niobium dioxide (C2/m, #12), biaxially strained by -1.2% in the (100) plane; r²SCAN+rVV10; density of states within about 0.4 eV of the Fermi energy 0.261 states/eV per atom
Zn2Sn3O8 (P63mc, #186), biaxially strained by -1% in the (0001) plane; PBEsol; cell parameter a 6.205 angstrom; cell parameter along the c axis 9.411 angstrom; crystal density 6.507 g/cm^3; mean nearest-neighbour (NN) spacing 2.023 angstrom; shortest O–neighbor distance in the first coordination shell 1.991 angstrom; first-shell O bond distance (max.) 2.259 angstrom
B3 aluminum phosphide, 1.5 GPa; r²SCAN+D3(BJ); average high-frequency dielectric constant 7.334; zero-frequency electronic refractive index (directional average) 2.708; birefringence Δn (ne − no) 0.000 [measured: AlP (F-43m) at ambient pressure: electronic permittivity 7.54; AlP (zincblende, F-43m) at ambient pressure: refractive index 3 (at 500 nm)]
Ga8Se7S (P3m1, #156); PBE+D3(BJ); volume 24.1 A^3/atom
SnSi4C5 (Imm2, #44), biaxially strained by -1.5% in the (001) plane; PET-OMAD-S (machine-learned potential); strain energy 5.824 meV per atom; average of the two in-plane principal stresses (tension taken as positive) -5.614 GPa
Cd4S2SeTe (P3m1); Stillinger-Weber (force field); B0 53 GPa
MoReTe4 (C2/m); rev-vdW-DF2; shortest Re–neighbor distance in the first coordination shell 2.661 angstrom; first-shell Re bond distance (max.) 3.018 angstrom
NiBi2SiO6 (R3); r2SCAN; net spin moment 0.20 μB per atom
RuCo2Si6 (Immm, #71); PET-OMat-S (machine-learned potential); min. optical phonon freq. at Γ (imag. as negative) 90.69 cm-1
Co3Ge2 (P-6m2, #187), +0.75% axial strain in the [0001] direction; PBEsol; net spin moment 0.39 μB per atom
Zn3InScO6 (R3m, #160), +3% axial strain along [11-20] at fixed cross-section; PET-OMAD-S (machine-learned potential); strain energy 7.787 meV per atom; uniaxial stress (tension positive) 6.491 GPa
tetrataenite (NiFe), biaxially strained by -0.5% in the (001) plane; PBE; cell parameter a 2.505 angstrom; cell parameter along the c axis 3.603 angstrom; crystal density 8.414 g/cm^3; mean nearest-neighbour (NN) spacing 2.505 angstrom; shortest Ni–neighbor distance in the first coordination shell 2.505 angstrom; first-shell Ni bond distance (max.) 2.526 angstrom [measured: unstrained NiFe (tetrataenite, P4/mmm): a = 2.533, c = 3.582 Å (X-ray diffraction), density 8.275 g/cm³ (calculated from cell)]